At the DFT-PBE level, GaAl$_{3}$PSbAs$_{2}$ (No. 38) (ε$_{biax}$ = +2.4% in the (001) plane) shows a volume of 25 Å³/atom.
At the DFT-PBE level, Cu$_{2}$ScAlO$_{4}$ (No. 12) (under uniaxial strain of -1% in the [010] direction) shows a calculated band gap of 2.0 eV.
According to DFT-PBEsol, Mg$_{2}$CdZnSe$_{4}$ (No. 12) has a bulk modulus of 70 GPa.
According to PET-MAD-S 1.6+D3(BJ) (machine-learned potential), GaBNAs (P-6m2) has a formation energy of 0.0 eV/atom.
According to DFT-HSE06, 2H-Si has a calculated band gap of 1.0 eV. When it is measured, the optical gap is 1.2 eV (4H, single crystal).
According to DFT-HSE06, YGdCuO$_{4}$ (No. 63) (in the LaGdCuO$_{4}$ lattice) has a largest spin moment on one atom of 6.876 μB.
According to rSCAN, B2 NiMn has a net magnetic moment of 2.3 μB/atom.
At the MACE-MPA-0 (machine-learned potential) level, ZrTiN$_{2}$ (No. 10) (under uniaxial strain of -1.2% in the [001] direction) shows a volume of 11 Å³/atom.
According to HSE06@PBE, YGa3N4 (Pm) has a calculated band gap of 2.3 eV.
At the PET-OMAD-S+D3(BJ) (machine-learned potential) level, zinc-blende GaN (No. 216) shows a volume of 11 Å³/atom. In the lab, GaN (P63mc) shows a volume of 11.52 Å³/atom (diffraction).
At the HSE06@PBE level, elpasolite K$_{2}$NaAlF$_{6}$ (ε$_{biax}$ = -0.75% in the (111) plane) shows a calculated smallest direct gap of 9.460 eV.
According to DFT (LDA), a freestanding sheet of GeSb$_{2}$Se$_{2}$Te$_{2}$ has a formation energy of -0.1 eV/atom.